Calculated properties

Within r2SCAN, Y₄As₃Se [Pm3̄m] is found to have a formation energy of -1.92 eV/atom.

Sc3B3N [C2/m] was studied in PBEsol, where its formation energy equals -1.14 eV/atom.

BaCu₃₀O₁₆ [C222] was studied in r2SCAN+U, where its formation energy equals -0.67 eV/atom.

ZnCl₂ [Ibam] was studied in HSE06+D3, where its formation energy equals -1.31 eV/atom. Experiment gives ZnCl2 (phase not stated) a formation enthalpy of -416 kJ/mol (298 K).

Within r2SCAN+U, Bi₂CoMnO₆ [C2/c] is found to have a formation energy of -1.51 eV/atom.

SrTaN₂ [R3̄m] was studied in r2SCAN, where its formation energy equals -1.21 eV/atom.

Within r2SCAN, CaAlB₃O₇ [Pc] is found to have a formation energy of -2.87 eV/atom.

Within r2SCAN, Mg2N [R-3m] is found to have a formation energy of -0.63 eV/atom.

WO₃ [I23] was studied in r2SCAN, where its formation energy equals -2.31 eV/atom. As measured, WO3 (P21/c) has a formation enthalpy of -842.9 kJ/mol.

Within HSE06, B3As2P [I-4m2] is found to have a formation energy of -0.22 eV/atom.

Within PBEsol, CaRhH3 [Pm-3m] is found to have a formation energy of -0.65 eV/atom.

Within r2SCAN, Pd₆ZrO₈ [Fm3̄m] is found to have a formation energy of -1.17 eV/atom.